Computed values

Q: What does DFT (r2SCAN) give for the Nb-Au compound Nb₃Au [Pm-3n, No. 223] (under biaxial strain of +3% in the (111) plane, other dimensions fixed)?
A: The mean NN distance is 2.736 Å, the shortest center-to-vertex distance in the Nb coordination polyhedron is 2.660 Å and the longest Nb–neighbour distance in the first coordination sphere is 3.323 Å.

Q: What does DFT-PBEsol give for LiIn₃As₂S₂ [P-4m2, No. 115]?
A: The cell volume per atom is 25.1 Å³ per atom.

Task: estimate the r2SCAN+D3(BJ) result for NbW3SSe7 [P3m1] (at 3 GPa).
Answer: unit-cell parameter a 3.288 Å, unit-cell parameter c 24.94 Å, crystal density 8.741 g/cm3, mean NN distance 2.514 Å, shortest center-to-vertex distance in the Nb coordination polyhedron 2.555 Å and longest Nb–neighbour distance in the first coordination sphere 2.556 Å

Task: estimate the r2SCAN+rVV10 result for ZrTiSe₂Te₂ [P3m1, No. 156] (remark: doubtful: it includes the strain energy of another functional's geometry).
Answer: enthalpy of formation -1.17 eV per atom

Task: estimate the optB88-vdW result for zirconium tin selenide (Zr₂SnSe₆) [P-31m, No. 162] (remark: without LO-TO splitting).
Answer: highest-frequency Γ mode without LO–TO splitting 233 cm^-1

Task: estimate the DFT-PBEsol result for the Ca-Co compound CaCo₅ [P6/mmm, No. 191] (applied [11-20]–[1-100] shear of +3.6%).
Answer: mean NN distance 2.454 Å, shortest center-to-vertex distance in the Ca coordination polyhedron 2.789 Å and longest Ca–neighbour distance in the first coordination sphere 3.142 Å

Q: What does PBEsol+D3(BJ) give for ordered CdSe₀.₅Te₀.₅ [P-4m2, No. 115]?
A: The cell volume per atom is 29.8 Å³ per atom.

Q: What does rVV10 give for C₂H₆Se₆ [P2₁/c, No. 14] (under uniaxial strain of -1.5% in the [010] direction, other dimensions fixed)?
A: The m_h* (harmonic average over directions) is 1.608 m_0, the E_strained − E_unstrained is 0.220 meV atom⁻¹ and the uniaxial stress (+ tensile, − compressive) is -0.245 GPa.

Task: estimate the hybrid DFT (HSE06) result for scandium oxide (ScO₂) [C2/m, No. 12] ((001) plane strained biaxially by -1.2%) (remark: doubtful: the k-points may have missed a band edge, or a crossing of bands).
Answer: effective mass of electrons 1.37 m_0

Q: What does M06-SX give for Ba₃Fe₂GeO₉ [P-3m1, No. 164] (lattice fixed to that of Ba₃Fe₂SnO₉)?
A: The net magnetic moment μ is 0.53 μB per atom.

Task: estimate the EAM (force field) result for the Ti-Ta-Pt compound Ti₅Ta₄Pt [P4/mmm, No. 123].
Answer: stiffness matrix element C44 85.35 GPa, Hill-averaged Poisson ratio 0.360, longitudinal sound velocity v_l (polycrystalline) 4.488 km/s, polycrystalline transverse sound velocity 2.101 km/s and Debye temperature from elastic constants 270.8 K

Q: What does r2SCAN+D3(BJ) give for bismuth indium sulfide (BiInS₃) [Cmc2₁, No. 36]?
A: The cell volume per atom is 26.7 Å³ per atom.

Q: What does SevenNet-l3i5 (machine-learned potential) give for Zr4C2NO [R-3m] (remark: without LO-TO splitting)?
A: The highest-frequency Γ mode without LO–TO splitting is 534 cm^-1.

Q: What does hybrid DFT (HSE06) give for tin selenide (SnSe) [I4/m, No. 87] ((001) plane strained biaxially by +1.6%)?
A: The computed minimum direct band gap is 1.863 eV.
As measured, unstrained SnSe (orthorhombic layered, Pnma) has a smallest direct gap of 1.06 eV (single crystal, 300 K, spectroscopic ellipsometry).

Q: What does optPBE-vdW give for barium magnesium silver silicide (BaMg₂AgSi) [I4mm, No. 107]?
A: The cell volume per atom is 25.5 Å³ per atom.

Q: What does DFT (r2SCAN) give for FeAgO4 [I-4] (-0.8% biaxial strain in the (100) plane)?
A: The unit-cell parameter c is 4.503 Å, the crystal density is 4.567 g/cm3, the mean NN distance is 1.716 Å, the shortest center-to-vertex distance in the Fe coordination polyhedron is 1.640 Å and the longest Fe–neighbour distance in the first coordination sphere is 1.640 Å.

Task: estimate the SevenNet-0 (machine-learned potential) result for the Ta-Ru-Cu-Pt compound TaRuCuPt [Pmmm, No. 47] (remark: doubtful: it relaxed to a cell whose proportions differ from the given one's by over 8%).
Answer: enthalpy of formation -0.31 eV per atom

Task: estimate the SevenNet-0 (machine-learned potential) result for barium copper nickel fluoride (BaCuNiF₆) [C2, No. 5].
Answer: cell volume per atom 15.8 Å³ per atom

Task: estimate the WC result for indium gallium aluminum nitride (In₂GaAlN₄) [Amm2, No. 38].
Answer: computed bandgap energy 0.63 eV

Task: estimate the MS-PBEl result for SrHOCl [P6₃mc, No. 186] ((11-20) plane strained biaxially by +1.5%).
Answer: effective mass of electrons 0.44 m_0

Task: estimate the rVV10 result for C₈H₁₂N₄ [P-1, No. 2] (+2.4% [001] uniaxial strain) (remark: doubtful).
Answer: effective mass of electrons 4.01 m_0

Q: What does DFT-PBEsol give for Y2CuZn4Ga3 [P-4m2] (+1% biaxial strain in the (100) plane)?
A: The computed bandgap energy is 0.00 eV.

Task: estimate the HISS result for Co2Ag2Ir3 [Cm] (-0.8% biaxial strain in the (001) plane).
Answer: net magnetic moment μ 0.86 μB per atom

Q: What does PET-OMat-S (machine-learned potential) give for MgCd₅Se₂Te₄ [P3m1, No. 156]?
A: The Hill shear modulus is 13.26 GPa, the E_VRH is 35.54 GPa, the stiffness matrix element C11 is 55.36 GPa, the stiffness matrix element C12 is 29.87 GPa, the stiffness matrix element C13 is 24.83 GPa and the stiffness matrix element C33 is 62.62 GPa.

Q: What does DFT (LDA) give for AgAu3In4O8 [Imm2] (remark: doubtful: it includes the strain energy of another functional's geometry)?
A: The enthalpy of formation is -1.22 eV per atom.

Q: What does DFT (r2SCAN) give for iridium platinum palladium silicide (IrPt₂PdSi₄) [Pm, No. 6] (under biaxial strain of +2% in the (010) plane, other dimensions fixed)?
A: The mean NN distance is 2.433 Å, the shortest center-to-vertex distance in the Pt coordination polyhedron is 2.437 Å and the longest Pt–neighbour distance in the first coordination sphere is 3.017 Å.

Q: What does HISS give for M-DyNbO₄?
A: The m_h* (harmonic average over directions) is 1.544 m_0 and the largest atomic spin magnetic moment is 4.940 μB.

Q: What does DFT-PBEsol give for 2H-AgAlO₂ (applied [11-20]–[1-100] shear of +1.2%)?
A: The computed bandgap energy is 1.52 eV.
As measured, unstrained AgAlO2 (β, cristobalite type) has a band gap of 2.95 eV.

Q: What does r2SCAN+D3(BJ) give for C₁₀H₁₆N₂S₂ [P-1, No. 2] (pressure: 1 GPa)?
A: The m_h* (harmonic average over directions) is 1.600 m_0.

Task: estimate the MS1 result for Ti₄SiC₅ [R3m, No. 160].
Answer: density of states within about 0.2 eV of the Fermi energy 0.573 states/eV per atom

Q: What does DFT (r2SCAN) give for CuGeSiP₃ [Cc, No. 9] (remark: doubtful)?
A: The m_h* (harmonic average over directions) is 0.420 m_0.

Task: estimate the DFT-PBEsol result for Ni2CuSe6 [C2/m].
Answer: bulk modulus B 71 GPa